{"formula": "HgNa₂Cs₂Sb₂", "sg": "R3̄m, no. 166", "xc": "HLE16", "ε_∞ (isotropic average)": 4.439, "long-wavelength index of refraction (isotropic average)": 2.107}
{"formula": "RhAl7", "sg": "P-6m2", "case": "at 10 GPa", "xc": "WC", "DOS near E_F (about ±0.2 eV) [states/eV per atom]": 0.339}
{"formula": "AlIn₂Sb₃", "sg": "Cm, no. 8", "xc": "DFT (PBEsol)", "calculated density [g/cm3]": 5.259, "nearest-neighbor distance averaged over all atoms [angstrom]": 2.742, "lattice parameter a [angstrom]": 16.77, "b [angstrom]": 4.518, "unit cell dimension c [angstrom]": 10.78, "conventional-cell β [deg]": 105.9}
{"formula": "H₂VO₃", "sg": "C2/c, no. 15", "case": "alternating spin-up and spin-down (001) planes", "xc": "DFT-LDA", "magnetic moment [μ_B/atom]": 0.00}
{"formula": "CdV", "sg": "P2₁/m, no. 11", "xc": "mBEEF", "remark": "doubtful", "DOS near E_F (about ±0.2 eV) [states/eV per atom]": 0.684, "average band velocity magnitude at E_F [10⁵ m/s]": 3.689}
{"formula": "aluminum", "xc": "DFT-LDA", "DOS near E_F (about ±0.2 eV) [states/eV per atom]": 0.406, "average band velocity magnitude at E_F [10⁵ m/s]": 14.31}
{"formula": "Fe₂TeS₆", "sg": "P4₂/mnm, no. 136", "xc": "DFT (PBEsol)", "DOS near E_F (about ±0.4 eV) [states/eV per atom]": 0.669, "spin polarization near the Fermi level [%]": -15.00, "max. atomic spin moment m_s [Bohr magnetons]": 1.279}
{"formula": "WGeSi₂O₈", "sg": "P3, no. 143", "xc": "DFT (PBEsol)", "DOS near E_F (about ±0.4 eV) [states/eV per atom]": 0.463}
{"formula": "silicon diselenide", "sg": "I4/mcm, no. 140", "xc": "rev-vdW-DF2", "volume per atom [Å3/atom]": 30.2, "lab value": "SiSe2 (Ibam): volume = 28.25 Å³/atom (diffraction)"}
{"formula": "Sn2TiO4", "sg": "P42/mbc", "xc": "HSE06 hybrid DFT", "theoretical energy gap [eV]": 1.97, "lab value": "optical gap = 1.5 eV (roughly, the onset of the photovoltage, at an unstated temperature, by surface photovoltage spectroscopy, on a powder)"}
{"formula": "SnY₃Mg₂", "sg": "P3̄m1, no. 164", "case": "(0001) biaxial strain, ε = +2.4%", "xc": "HSE06 hybrid DFT", "DOS near E_F (about ±0.2 eV) [states/eV per atom]": 0.465}
{"formula": "YGeTaO₆", "sg": "P312, no. 149", "case": "under biaxial strain of -3% in the (0001) plane, other dimensions fixed", "xc": "mBJ", "m_e* [m0]": 1.20}
{"formula": "SnRb₂Se₂O₈", "sg": "R3̄m, no. 166", "xc": "revTPSS", "orientationally averaged effective hole mass (harmonic average) [m0]": 2.411}
{"formula": "P₂AsSe₂", "sg": "C2/m, no. 12", "xc": "rev-vdW-DF2", "volume per atom [Å3/atom]": 21.5}
{"formula": "barium iron niobate", "sg": "P4/mmm, no. 123", "case": "P4/mmm ordered phase, 33% dissimilar pairs", "xc": "DFT (PBEsol)", "volume per atom [Å3/atom]": 13.0}
{"formula": "Ta3W2Ni", "sg": "Cmmm", "xc": "vdW-DF", "theoretical energy gap [eV]": 0.00}
{"formula": "CdK₂Cl₄", "sg": "C2/m, no. 12", "xc": "LMBJ", "remark": "doubtful", "orientationally averaged effective hole mass (harmonic average) [m0]": 1.808}
{"formula": "C₆N₆O₃", "sg": "P2₁, no. 4", "case": "(001) biaxial strain, ε = +0.75%", "xc": "PBEsol+D3", "theoretical direct gap E_g,dir [eV]": 2.876}
{"formula": "V₃Mn₅", "sg": "Cmmm, no. 65", "xc": "MACE-MPA-0 (machine-learned potential)", "volume per atom [Å3/atom]": 11.8}
{"formula": "In₅CN₄", "sg": "I4/m, no. 87", "case": "under biaxial strain of +2.25% in the (110) plane, other dimensions fixed", "xc": "GAM", "theoretical energy gap [eV]": 0.00}
{"formula": "C₂N₂Se", "sg": "Cmce, no. 64", "case": "at 8 GPa", "xc": "HSE06+D3(BJ)", "remark": "without LO-TO splitting", "highest optical phonon frequency at Γ [cm^-1]": 2359}
{"formula": "Pd₈Fe", "sg": "I4/mmm, no. 139", "case": "alternating spin-up and spin-down (001) planes", "xc": "r2SCAN meta-GGA", "DOS near E_F (about ±0.4 eV) [states/eV per atom]": 1.033, "max. atomic spin moment m_s [Bohr magnetons]": 3.584, "E − E_FM (reference started ferromagnetic) [meV per Fe atom]": 107.3}
{"formula": "Nb₂Y₅O₁₂", "sg": "C2/m, no. 12", "xc": "r2SCAN meta-GGA", "theoretical energy gap [eV]": 0.00}
{"formula": "NbOF₂", "sg": "P4/mmm, no. 123", "xc": "MS0", "DOS near E_F (about ±0.2 eV) [states/eV per atom]": 0.482, "average band velocity magnitude at E_F [10⁵ m/s]": 4.151}
{"formula": "copper(III) fluoride", "sg": "C2/m, no. 12", "case": "[010]–[001] shear strain: +4.5%", "xc": "PBEsol+D3", "remark": "doubtful: the cell isn't fully relaxed", "max. atomic spin moment m_s [Bohr magnetons]": 1.065, "strain-induced change in total energy [meV per atom]": 2.992, "τ [GPa]": 0.439}
{"formula": "RhHfP", "sg": "Pnma, no. 62", "case": "under biaxial strain of +3% in the (001) plane, other dimensions fixed", "xc": "r2SCAN meta-GGA", "nearest-neighbor distance averaged over all atoms [angstrom]": 2.530, "min. Rh–1NN distance [angstrom]": 2.441, "d_max from Rh to its first coordination shell [angstrom]": 3.111}
{"formula": "AgSc₅S₈", "sg": "F4̄3m, no. 216", "case": "(111) biaxial strain, ε = -0.5%", "xc": "HSE06 hybrid DFT", "theoretical direct gap E_g,dir [eV]": 2.426, "strain-induced change in total energy [meV per atom]": 0.450, "average in-plane stress (tensile positive) [GPa]": -0.601}
{"formula": "Ga₂ZnIr₂Co₂Mn", "sg": "P4mm, no. 99", "xc": "HSE06 hybrid DFT", "magnetic moment [μ_B/atom]": 0.83}
{"formula": "AuRuSc₂", "sg": "Fm3̄m, no. 225", "case": "keeping the Sc₂RuPd lattice", "xc": "LAK", "theoretical energy gap [eV]": 0.00}
{"formula": "VSiC2", "sg": "P3m1", "xc": "r2SCAN meta-GGA", "formation enthalpy [eV atom⁻¹]": -0.09}
{"formula": "BiNiAu₆", "sg": "P4/mmm, no. 123", "xc": "DFT (PBEsol)", "bulk elastic modulus [GPa]": 143}
{"formula": "Pd3Mg7", "sg": "Im-3m", "xc": "TM", "formation enthalpy [eV atom⁻¹]": -0.29}